Calculated properties

- orthorhombic PdGe2 (Pnnm): DFT-HSE06 frequency of the lowest Γ-point optical mode (negative values denote imaginary frequencies) 54.15 cm^-1
- CdHg4SeTe4 (R3m), +4.5% biaxial strain in the (11-20) plane: SOGGA11 strain energy 11.56 meV atom⁻¹, mean biaxial stress (tension positive) 1.143 GPa
- triclinic Mg2ZnCd3Se6 (P1): DFT-r2SCAN conduction-band effective mass 0.16 m₀
- LaMg4Ge3 (P4/mmm): DFT-r2SCAN volume per atom 22 A^3/atom
- triclinic AgCuGa2SeSTe2 (P1): DFT-PBEsol volume per atom 25 A^3/atom
- monoclinic LuWO4 (P2/c), at 15 GPa: DFT-r2SCAN (remark: without LO-TO splitting) highest optical phonon frequency at Γ 893 cm^-1
- NaLiCuPS4 (I-4), +0.8% biaxial strain in the (001) plane: MGGAC computed bandgap 2.4 eV
- wurtzite InSb (P63mc), +5.4% shear strain between [1-100] and [0001]: M06-2X (remark: doubtful) computed bandgap 2.6 eV [experiment: unstrained InSb (zincblende, F-43m): band gap = 0.17 eV (300 K)]
- wolframite-type gallium tantalate, -1% uniaxial strain along [100]: DFT-r2SCAN volume per atom 11 A^3/atom
- CrSiTe3 (R-3), +2.4% uniaxial strain along [1-100]: HSE06+D3(BJ) magnetization M 0.6 μ_B/atom [experiment: unstrained CrSiTe3 (R-3): saturation moment per atom = 0.572 μB (single crystal, 2 K, SQUID magnetometry)]
- TaNbPd (P4/nmm): DFT-HSE06 volume per atom 17 A^3/atom
- tetragonal AgCuHgGeSe4 (I-4), +1% biaxial strain in the (100) plane: DFT (LDA) strain energy 0.525 meV atom⁻¹, mean biaxial stress (tension positive) 0.367 GPa
- HPbSI (C2/m): DD-r2SCANH computed bandgap 3.0 eV
- monoclinic NbV3S10 (Pm): r2SCAN+D3(BJ) maximum phonon frequency at Γ (simulation cell) 571.0 cm^-1, excess enthalpy over a mechanical mixture of P21/m V2S5 and P21/m Nb2S5 11.33 meV atom⁻¹
- ScAgF4 (P4/mmm): DFT-PBEsol orientationally averaged electronic relative permittivity εr,∞ 3.150, n_avg (long-wavelength limit, mean over directions) 1.775, double refraction (ne − no) 0.024
- orthorhombic PdNi2AgSn2 (Cmmm): BEEF-vdW computed bandgap 0.0 eV
- MgZn3Zr4Rh4 (I4mm): DFT-r2SCAN DOS within ~0.4 eV of EF 0.592 states/eV per atom, maximum phonon frequency at Γ (simulation cell) 315.9 cm^-1, excess enthalpy over a mechanical mixture of P4/nmm MgZrRh and P4/nmm ZnZrRh -0.595 meV atom⁻¹
- monoclinic Ba2Cu2STeSe (Cm), +2% biaxial strain in the (001) plane: DFT-HSE06 computed bandgap 1.7 eV
- tetragonal In2Ga3N5 (I-4m2): DFT-r2SCAN volume per atom 13 A^3/atom
- orthorhombic Zr2MgAl (Cmmm): DFT-PBEsol volume per atom 20 A^3/atom
- In4GaAsSb4 (Imm2), at 1.5 GPa: PET-OMat-S (machine-learned potential) volume per atom 33 A^3/atom
- InGa2B2Sb5 (R3m): DFT-PBEsol volume per atom 25 A^3/atom
- monoclinic ZrTiNb4Mo6 (C2/m): DFT-r2SCAN DOS within ~0.4 eV of EF 0.968 states/eV per atom
- tetragonal RuAl2 (P4/mmm): r2SCAN+SOC DOS within ~0.4 eV of EF 0.376 states/eV per atom